DFT results

Compound	Symmetry	Case	Theory	Result	measured
marcasite-type RuP2	Pnnm	-	GGA-PBE	average volume per atom 14.7 Å³ per atom	volume 14.42 Å³/atom (diffraction)
trigonal TaNbC	P3m1	-	GGA-PBEsol	product of resistivity and electron mean free path in the ab plane 28.37 10⁻¹⁶ Ω m²; ρ0λ along c 24.49 10⁻¹⁶ Ω m²; ν_VRH 0.284; polycrystalline P-wave velocity 6.066 km/s; transverse acoustic velocity vT in polycrystalline form 3.334 km/s; Debye temperature from elastic constants 462.2 K	-
monoclinic silica (SiO2)	Cc	-	r²SCAN	average volume per atom 15.1 Å³ per atom	volume 14.65 Å³/atom (diffraction)
HfWMoC3	P3m1	-	PET-OMAD-S (machine-learned potential)	E_form -0.28 eV atom⁻¹	-
zincblende SiGe	F-43m	-2.4% isotropic strain within the (001) plane	LDA	average volume per atom 20.5 Å³ per atom	-
rock-salt MgSe	Fm-3m	-1.5% uniaxial strain along [110]	PBEsol on HSE06 bands+SOC	electron mobility (directional average, 300 K) 150.8 cm² V⁻¹ s⁻¹; electron mobility μe in the loading direction at T = 300 K 145.0 cm² V⁻¹ s⁻¹; mean transverse electron mobility (⊥ to the loading axis, 300 K) 153.6 cm² V⁻¹ s⁻¹; hole mobility at 300 K averaged over x, y and z 35.67 cm² V⁻¹ s⁻¹; μh along the stress axis at 300 K 61.40 cm² V⁻¹ s⁻¹; average hole mobility perpendicular to the stress at 300 K 22.80 cm² V⁻¹ s⁻¹	-
tetragonal GaAl2Sb3	I-4m2	-	HSE06@PBE	theoretical energy gap 1.31 eV	-
hexagonal NiCu3	P-6m2	-	GGA-PBEsol	length of lattice vector a 2.490 angstrom; c-axis lattice parameter 8.221 angstrom; calculated density 9.379 g/cm3; average nearest-neighbor distance 2.490 angstrom	-